Computed values

tetragonal Si₅C (I4̄m2, no. 119) by optB88-vdW → density of states within about 0.2 eV of the Fermi level 0.025 states/eV per atom
Bh CoPt (P-6m2) by WC → density of states within about 0.2 eV of the Fermi level 0.970 states/eV per atom, mean Fermi velocity 3.808 10⁵ m/s, spin polarisation near the Fermi level -62.89 %, largest spin moment on one atom 1.923 μB [experiment: CoPt (CuAuI type, P4/mmm): ordered moment = 1.6 μB (for Co, ordered)]
PdIn (Pm-3m), at 5 GPa by DFT-PBEsol → density of states within about 0.2 eV of the Fermi level 0.328 states/eV per atom, mean Fermi velocity 10.89 10⁵ m/s, melting point 1589 K [experiment: PdIn (CsCl type, Pm-3m) at ambient pressure: melting point = 1285 °C, or 1558 K]
InNbSe2Te2 (P-6m2) by r2SCAN+D3(BJ) → density of states within about 0.2 eV of the Fermi level 1.148 states/eV per atom
Co (Fm-3m) by DFT-PBEsol → density of states within about 0.2 eV of the Fermi level 1.145 states/eV per atom, mean Fermi velocity 3.726 10⁵ m/s, spin polarisation near the Fermi level -73.67 %, largest spin moment on one atom 1.587 μB [experiment: Co (cubic close-packed (fcc), nanocrystalline, Fm-3m): ordered moment = 1.8 μB (film, 21.6 nm, for Co, 300 K, SQUID magnetometry)]
cubic FeNi₃ (Pm3̄m, no. 221), fixed FePd₃ cell by DFT-PBEsol → density of states within about 0.2 eV of the Fermi level 0.938 states/eV per atom, mean Fermi velocity 2.646 10⁵ m/s, spin polarisation near the Fermi level -61.77 %, largest spin moment on one atom 3.205 μB [experiment: unstrained FeNi3 (phase not stated): ordered moment = 2.97 μB (for Fe, ordered alloy, order about 0.9 assumed, neutron diffraction)]
Mo4N3 (I4/mmm), at 4 GPa by SCAN → density of states within about 0.2 eV of the Fermi level 0.886 states/eV per atom
1T-NiTe₂ (P3̄m1, no. 164), ε_biax = -1% in the (0001) plane by DFT (LDA) (remark: doubtful: the average over energy may be far from the value at the Fermi level itself, and can even change the other way) → density of states within about 0.2 eV of the Fermi level 0.535 states/eV per atom